PBEsol gives TiNbN₂ in #166 a volume of 10 Å³/atom.
r2SCAN+rVV10 gives RbNaCa₂I₆ in #148 a volume of 42 Å³/atom.
r2SCAN+U+rVV10 gives Ag₃Co₃PtO₈ in #10 (ISPIN = 1) a volume of 11 Å³/atom.
r2SCAN predicts that Mn₅Al₈ in #87 has a volume of 14 Å³/atom.
HSE06 gives ZnGa2SnP4 in I-42m a volume of 22 Å³/atom.
r2SCAN predicts that Rb₂TaNbO₆ in #99 has a volume of 14 Å³/atom.
r2SCAN predicts that BiInTeO₆ in #163 has a volume of 14 Å³/atom.
r2SCAN+rVV10 predicts that AlV(P₂O₇)₂ in #2 has a volume of 13 Å³/atom.
HSE06 gives Ni₃V₂O₈ in #166 a volume of 11 Å³/atom. Experimentally, Ni3V2O8 (Cmce) has a volume of 10.65 Å³/atom (diffraction).
r2SCAN predicts that YTi₂₇V₂₆C₅₄ in #164 has a volume of 10 Å³/atom.
r2SCAN+rVV10 predicts that AgHg₂BSe₄ in #1 (ISPIN = 1) has a volume of 23 Å³/atom.
r2SCAN+rVV10 predicts that NaTi₅O₄ in #194 has a volume of 11 Å³/atom.
r2SCAN gives AgSbO3 in C2/m a volume of 14 Å³/atom. In experiments on AgSbO3 (Fd-3m), the volume is 13.44 Å³/atom (298 K, diffraction).
r2SCAN predicts that Zr2ON2 in P1 (no spin) has a volume of 13 Å³/atom.
r2SCAN gives ScGa₃Al₂ in #164 a volume of 17 Å³/atom.
r2SCAN gives MgInO(BO₃) in #62 a volume of 11 Å³/atom.